Simulation summary

Measurements on unstrained ZnS (F-43m) find a highest zone-centre phonon of 276.9 cm⁻¹ (inelastic neutron scattering at room temperature). Calculations on zinc-blende ZnS in F-43m (+1.2% biaxial strain in the (001) plane) with DFT (LDA) (remark: without LO-TO splitting) yield a top optical phonon of 292 cm⁻¹.
Calculations on cubic N$_{4}$TiY$_{3}$ in Pm-3m with PET-OMAD-S (machine-learned potential) (remark: doubtful: the cell and its end members may not have kept one structure) yield an energy of mixing from YN and TiN in the Fm-3m structure of 177.1 meV/atom.
With DFT-PBEsol, we obtain for tetragonal AsNbSi in P4/nmm a resistivity times mean free path, ρλ (along c) of 60.96 10⁻¹⁶ Ω m².
Calculations on rhombohedral B$_{6}$TaTi$_{2}$ in R-3m with DFT (LDA) yield a computed band gap of 0.00 eV.
Calculations on NbTi3N4 in P4/mmm with GFN1-xTB (tight binding) yield a volume of 8.6 Å³ per atom.
Calculations on tetragonal Al$_{4}$La in I4/mmm with DFT-PBE yield a computed band gap of 0.00 eV.
Calculations on CsCl-type LaMg with AM05+SOC yield a density of states within about 0.2 eV of the Fermi level of 0.996 states/eV per atom and a mean Fermi velocity of 3.658 10⁵ m/s.
When Mg3As2 (Pn-3m) is measured, the volume is 22.70 Å³/atom (diffraction). Calculations on Mg3As2 in C2/m with PET-OMAD-S (machine-learned potential) yield a volume of 21.0 Å³ per atom.
Calculations on trigonal magnesium germanium nitride in P3m1 with PBE+D3 yield a volume of 12.2 Å³ per atom.
Measurements on unstrained ZrC (fcc, Fm-3m) find a resistivity of 63.4 μΩ cm. Calculations on rock-salt ZrC in Fm-3m (+3.38% shear strain between [110] and [001]) with DFT-r2SCAN yield a resistivity at 300 K of 17.9 μΩ cm.
Calculations on fcc platinum (-1.2% equibiaxial strain in (001)) with GFN1-xTB (tight binding) yield an energy relative to the unstrained cell of 0.893 meV/atom and a mean in-plane stress, positive in tension of -0.762 GPa.
In the lab, unstrained AuIn2 (Fm-3m) shows a volume of 22.91 Å³/atom (diffraction). Calculations on AuIn2 in Fm-3m (-0.5% uniaxial strain along [001]) with PBE+D3(BJ) yield a volume of 23.8 Å³ per atom.